DFT results

HSE06 predicts that MgBi₂HfO₆ [R3] (+1.5% shear, axes [112̄0] and [0001]) has a mean distance to the nearest neighbour of 2.074 Å, a shortest distance from O to its first shell of neighbours of 2.019 Å and a longest distance from O to its first shell of neighbours of 2.654 Å. HSE06 gives KLuSe2 [P-3m1] a lattice constant a of 4.102 Å, a lattice constant c of 7.836 Å, a density of 5.409 g/cm³, a mean distance to the nearest neighbour of 2.965 Å and a mean distance from Se to its 3 nearest neighbours of 2.841 Å. LDA gives In₂TaNbO₈ [P2] a mean electron effective mass of 1.14 m_e. HSE06 predicts that MnPd₈ [I4/mmm] has a formation energy of -0.3 eV/atom. HSE06 predicts that ZrAuCu₄ [F4̄3m] (+1.6% equibiaxial strain in (111)) has a calculated band gap of 0.0 eV. r²SCAN gives CTiV [P3̄m1] (2:2 superlattice) a resistivity times mean free path, ρλ (along c) of 16.26 10⁻¹⁶ Ω m². PET-MAD-S 1.6 (machine-learned potential) gives Pd₂InF₈ [C2/m] (-1% [010] uniaxial strain) (remark: without LO-TO splitting) a highest zone-center phonon frequency of 587 cm-1. HSE06 predicts that Pb6S3SeTe2 [C2/m] (+3.6% shear strain between [010] and [100]) has a lowest optical phonon at the zone centre (negative if imaginary) of -41.66 cm⁻¹. rVV10 predicts that InGaO₃ [Cmc2₁] (+1.5% uniaxial deformation along [100], cell otherwise fixed) has an energy relative to the unstrained cell of 2.079 meV/atom and a uniaxial stress, positive in tension of 3.390 GPa. Measurements on unstrained NiMoO4 (P2/c) find a band gap of 1.7 eV (polycrystal, 295 K, optical reflectance edge). r²SCAN gives wolframite-type NiMoO4 [P2/c] (+1.2% uniaxial strain along [100]) (remark: not the ground state) a calculated band gap of 1.4 eV. In the lab, BaSi2 (P-3m1) shows a volume of 25.20 Å³/atom (diffraction). PBEsol gives trigonal barium disilicide [P3̄m1] a volume of 24 Å³/atom. rVV10 predicts that InGaSe₂I₂ [Cm] (+1.5% equibiaxial strain in (010)) (remark: without LO-TO splitting) has a highest zone-center phonon frequency of 239 cm-1. optB88-vdW gives Ca₄TaNbP₆ [C2] a density of states within about 0.4 eV of the Fermi level of 0.164 states/eV per atom. r²SCAN predicts that NbCrN [P4/nmm] has a lowest optical phonon at the zone centre (negative if imaginary) of 142.0 cm⁻¹. SG4 gives V₂WTi [Fm3̄m] (at p = 3 GPa) a density of states within about 0.2 eV of the Fermi level of 1.693 states/eV per atom and a mean Fermi velocity of 3.804 10⁵ m/s. HSE06 gives Ga3AlAsBi3 [Pmm2] (remark: doubtful: it includes the strain energy of another functional's geometry) a formation energy of -0.1 eV/atom. In experiments on BeSe (F-43m), the band gap is 4.2 eV. GLLB-SC predicts that zinc-blende BeSe [F-43m] has a calculated band gap of 4.3 eV. r2SCAN+D3(BJ) gives SbAs3O4F4 [P1] a static dielectric constant of 6. MACE-MPA-0 (machine-learned potential) predicts that Ca₃NiAl₃Si₂ [P6̄2m] has a lowest optical phonon at the zone centre (negative if imaginary) of 125.1 cm⁻¹. r²SCAN predicts that BeZnPbTe₃ [Cc] has a calculated band gap of 1.3 eV. r²SCAN gives Co₃Ag₂Ni₃ [P3m1] a net magnetic moment of 1.0 μB/atom. r²SCAN gives TaVSi₂As₂ [P4mm] a density of states within about 0.2 eV of the Fermi level of 0.231 states/eV per atom, a Drude plasma energy (mean over directions) of 2.022 eV, a Drude plasma energy (in the basal plane) of 1.899 eV, a Drude plasma energy (along c) of 2.249 eV, a resistivity times mean free path, ρλ (mean over directions) of 50.85 10⁻¹⁶ Ω m² and a resistivity times mean free path, ρλ (in the basal plane) of 55.57 10⁻¹⁶ Ω m². r²SCAN predicts that ZrTaAlC [Cm] has a calculated band gap of 0.0 eV. r²SCAN predicts that ZrPdGa [Cm] has a density of states within about 0.4 eV of the Fermi level of 0.630 states/eV per atom and a highest zone-centre vibration of the computed cell of 224.2 cm⁻¹. PBEsol predicts that Sr₂Sc₃InO₈ [Cm] has a volume of 13 Å³/atom. PBEsol gives Cu4Fe2SiGeS8 [Pm] a net magnetic moment of 0.5 μB/atom. HSE06 predicts that Ag₂NaTa₃O₉ [P3̄m1] has a calculated band gap of 3.6 eV. r²SCAN predicts that copper germanium sulfide [Imm2] (+2.4% [001] uniaxial strain) (remark: without LO-TO splitting) has a highest zone-center phonon frequency of 396 cm-1. HSE06 gives Au₂ZnGeS₄ [I4̄] a hole mass (harmonic mean over directions) of 0.400 m_e. r²SCAN predicts that Cs2TeO4 [I-42m] (remark: without LO-TO splitting) has a highest zone-center phonon frequency of 789 cm-1. PBEsol gives Ru₃Ni₂ [Cmmm] a formation energy of 0.2 eV/atom. MACE-MPA-0+D3(BJ) (machine-learned potential) predicts that CdHgZn₂S₄ [Cm] (-0.75% [010] uniaxial strain) has an energy relative to the unstrained cell of 0.235 meV/atom and a uniaxial stress, positive in tension of -0.453 GPa.